Computed values

Formula & Symmetry & Functional & Calculated band gap E$_{g}$ [eV] & experiment \\
\hline
dicesium zinc tetraiodide & Pnma & hybrid DFT (HSE06) & 4.3 & - \\
LaLu(PO$_{4}$)$_{2}$ & I$\bar{4}$m2 & hybrid DFT (HSE06) & 7.6 & - \\
ZrGeTe$_{4}$ & Cmc2$_{1}$ & vdW-DF3-opt2 & 0.2 & optical gap = 0.5 eV (roughly, an indirect gap, at room temperature, from a Tauc plot, on bulk flakes) \\
chalcopyrite magnesium silicon arsenide & - & an optimally tuned hybrid with spin-orbit coupling & 2.0 & band gap = 1.83 eV \\